First-principles data

Crystal  Symmetry  Case  Method  Remark  Result  lab value
trigonal antimony(III) sulfide (Sb2S3)  P-3m1  -  rev-vdW-DF2  -  volume 24.9 Å³ per atom  Sb2S3 (Pnma): volume = 24.37 Å³/atom (diffraction)
tetragonal ZrSc4Mg  P4/mmm  -  rMS-RPBEl  -  volume 24.7 Å³ per atom  -
La3In2  Immm  -3.6% biaxial strain in the (010) plane, other dimensions held  HSE06  -  lowest q = 0 optical phonon frequency ν_opt (minus sign if imaginary) -34.06 cm⁻¹  -
orthorhombic SnAgCuY2  Amm2  -  PBEsol  -  enthalpy of formation -0.50 eV/atom  -
rhombohedral Al3In4Sb6As  R3m  -  SCAN+rVV10  -  volume 31.1 Å³ per atom  -
tetragonal Rh3Zr2Mg  P4/mmm  -  PET-OMat-S (machine-learned potential)  -  enthalpy of formation -0.77 eV/atom  -
cubic yttrium orthoniobate (YNbO4)  F-43m  -  PBEsol  -  theoretical lowest direct bandgap 4.768 eV  YNbO4 (monoclinic fergusonite, C2/c): band gap = 4.56 eV (powder, 300 K, diffuse reflectance)
monoclinic C2H3AuClN  P21/m  -  BEEF-vdW  doubtful: it relaxed to a cell whose proportions differ from the given one's by over 8%  volume 17.1 Å³ per atom  -
Sr2Au  Cmce  -  PBEsol  -  volume 40.6 Å³ per atom  -
CaMg2N2  P-3m1  -0.75% uniaxial strain along [0001]  BLYP  -  theoretical E_gap 2.20 eV  unstrained CaMg2N2 (P-3m1): band gap = 3.25 eV (powder, optical reflectance)
monoclinic ZnSrBaB2O6  Cm  -  HISS  -  theoretical E_gap 6.67 eV  -
AgSbO3  C2/m  -  r2SCAN  -  elastic-constant Debye temperature TD 269.3 K  -